Computed values

MnHfO3 (Pnma) by r2SCAN => highest magnetic moment on any atom 4.11 Bohr magnetons, magnetic polarization J 0.00 T, energy gain of the FM state over the most stable alternative spin configuration -25 meV per magnetic atom
Ag1 I4 Mn1 Na1 (I4̄) by r2SCAN => theoretical Eg (direct) 3.13 eV
K1 O6 Ti2 V1 (P1̄) by r2SCAN+rVV10 => theoretical bandgap 0.83 eV
Ba1 Ca2 Sr1 Te4 (P4/nmm) by r2SCAN => E_form -1.96 eV/atom
AlWO4 (C2/m) by r2SCAN+U => E_form -2.67 eV/atom
Co1 Cs3 O5 (C2/m) by r2SCAN+U => highest magnetic moment on any atom 2.84 Bohr magnetons, magnetic polarization J 0.05 T
Ga3VO7 (R3m) by r2SCAN => E_form -2.20 eV/atom
rock-salt nickel oxide, double counting: following, kelvin: 600 by PBEsol+DMFT at 600 K, paramagnetic => DMFT gap in the paramagnetic phase 4.3 eV, largest dynamically screened local magnetic moment along a single axis in the paramagnetic phase (DMFT) 1.9 Bohr magnetons, largest single-axis instantaneous local moment from dynamical mean-field theory 1.91 Bohr magnetons [lab value: NiO (rocksalt (cubic), Fm-3m): band gap 4.3 eV]
Br2 Cl1 P1 (P1̄) by r2SCAN+D4 => mean atomic volume 31.6 Å^3/atom
KSi2N3 (Pbcn) by r2SCAN => E_form -1.11 eV/atom
Li1 Mn1 P1 (P4/nmm) by r2SCAN => theoretical Eg (direct) 1.42 eV
S6 Tl1 Y1 Zr1 (Imm2) by HSE06 => theoretical bandgap 1.71 eV
Al1 Cu2 In1 Te4 (I4̄) by r2SCAN+rVV10 => magnetic moment per atom 0.00 Bohr magnetons per atom
Ac1 Cr1 H1 O2 (P4₂/mnm) by r2SCAN+rVV10 => E_form -2.22 eV/atom
Ag1 Cl2 Cs1 (P3₁21) by r2SCAN => magnetic moment per atom 0.00 Bohr magnetons per atom
La2 N1 O5 Re1 (Pc) by r2SCAN => mean atomic volume 15.2 Å^3/atom